First-principles data

formula, symmetry, system, functional, remark, result, measured
InGaAl₂O₆, "R3, #146", +1.5% equibiaxial strain in (0001), HSE06@PBE, -, calculated bandgap energy 4.68 eV, -
AgSbTe₂, "R3m, #160", -, PBE, -, mean atomic volume 36.9 Å3/atom, "AgSbTe2 (P4/mmm): volume 27.91 Å³/atom (293 K, diffraction)"
InAl₂Sb₃, "I4̄m2, #119", -, SevenNet-l3i5 (machine-learned potential), -, mean atomic volume 32.3 Å3/atom, -
Cs2HgCl4, P21, -1.6% biaxial strain in the (010) plane, GLLB-SC, -, electron effective mass 0.91 m₀, -
Co₂NiAg, "I4/mmm, #139", -, PBEsol, -, calculated bandgap energy 0.00 eV, -
Fe₂CoNi₂, "I4mm, #107", under uniaxial strain of -3.6% in the [001] direction, MACE-MPA-0 (machine-learned potential), -, mean atomic volume 11.3 Å3/atom, -
TiO₂ (anatase), -, -1.2% equibiaxial strain in (001), MACE-MPA-0 (machine-learned potential), -, mean atomic volume 11.7 Å3/atom, "unstrained TiO2 (I41/amd): volume 11.35 Å³/atom (298 K, diffraction)"
ZrSi₂O₆, "C2, #5", -, PBE, -, mean atomic volume 16.4 Å3/atom, -
ordered Ge₀.₂₅Si₀.₇₅, "Cm, #8", -, PBEsol, -, calculated bandgap energy 0.44 eV, -
InSrN, "P4₂/mmc, #131", -, PBE, -, bulk modulus 51 GPa, -
GeLaYO₄, "I4mm, #107", -, PBE, doubtful, hole effective mass (harmonic mean over directions) 1.838 m₀, -
β-Si3N4, P63/m, +6.75% shear strain between [0001] and [11-20], PBE, -, energy difference ΔE with respect to the unstrained lattice 15.04 meV per atom; shear stress σ_s 6.692 GPa, -
Fe₂CoPd, "Cmcm, #63", -, EAM (force field), -, mean atomic volume 12.2 Å3/atom, -
Ag₁₁CuSn₄, "Pmm2, #25", -1.2% equibiaxial strain in (001), PBE, -, mean atomic volume 18.8 Å3/atom, -
wurtzite InN, "P6₃mc, #186", -, PET-OMat-S+D3(BJ) (machine-learned potential), -, mean atomic volume 15.8 Å3/atom, volume 15.39 Å³/atom (diffraction)
AgAlS₂, "P3m1, #156", under uniaxial strain of +1% in the [11̄00] direction, AM05, doubtful, hole effective mass (harmonic mean over directions) 0.709 m₀, -
Zn₃InGaO₆, "R3m, #160", -, PBEsol, -, mean atomic volume 11.7 Å3/atom, -
Na2Sb2TeSe3, Pm, -1% biaxial strain in the (001) plane, PET-OMat-S (machine-learned potential), -, "energy difference ΔE with respect to the unstrained lattice 1.280 meV per atom; average in-plane normal stress (+ tensile, − compressive) -0.724 GPa", -
CsTlFBr, "P4mm, #99", -, LDA, doubtful, lowest ω_opt(Γ) (< 0 if imaginary) 21.60 1/cm, -
ordered Hf₀.₂₅Ti₀.₇₅O₂, "P2, #3", under uniaxial strain of +2% in the [001] direction, MACE-MPA-0 (machine-learned potential), -, energy difference ΔE with respect to the unstrained lattice 3.261 meV per atom; σ_uniaxial (tensile > 0) 4.770 GPa, -
Ti12BCSi4, P-62m, +1.6% biaxial strain in the (0001) plane, PBE, -, mean atomic volume 14.7 Å3/atom, -
Nb₂Cd₃As₄, "P4̄3m, #215", -, MACE-MPA-0 (machine-learned potential), -, formation energy per atom 0.00 eV/atom, -
WTiS₂Se₂, "P3m1, #156", -, rev-vdW-DF2, -, mean atomic volume 19.8 Å3/atom, -
YNbO₄, "P4̄2₁m, #113", -, PBEsol, -, "calculated direct gap E_g,dir 2.698 eV", "YNbO4 (C2/c): band gap 4.1 eV (powder, absorption edge and luminescence excitation)"
GeSb₂S₄, -, free-standing 2D crystal, HSEsol, -, calculated bandgap energy 0.30 eV, -
WC-type TaN, -, -2% equibiaxial strain in (0001), PBEsol, without LO-TO splitting, top zone-centre optical mode 581 1/cm, -
CuAlCl₂Br₂, "Cm, #8", -, PBE+D3(BJ), doubtful, hole effective mass (harmonic mean over directions) 2.826 m₀, -
NiSnS3, R3m, +2.25% shear strain between [1-100] and [11-20], rev-vdW-DF2, -, "near-Fermi-level density of states (DOS, window half-width ≈ 0.2 eV) 0.498 states/eV per atom; energy difference ΔE with respect to the unstrained lattice 1.464 meV per atom; shear stress σ_s 1.127 GPa", -
Ge₂HfTiO₆, "Fm3̄m, #225", -, GW (G0W0@PBE), -, "calculated direct gap E_g,dir 1.869 eV", -
MgZn3O4, I-42m, +1.5% biaxial strain in the (100) plane, HSE06@PBE, -, calculated bandgap energy 2.90 eV, "MgZn3O4 (alloy, P63mc): band gap 3.83 eV (film, optical absorption)"
sigma-Ni2P2O7, P21/c, -, PBE+U, -, mean atomic volume 10.7 Å3/atom, volume 10.42 Å³/atom (diffraction)
Ag₂Cd, "I4/mmm, #139", +0.75% equibiaxial strain in (001), PET-OMAD-S (machine-learned potential), -, mean atomic volume 17.7 Å3/atom, -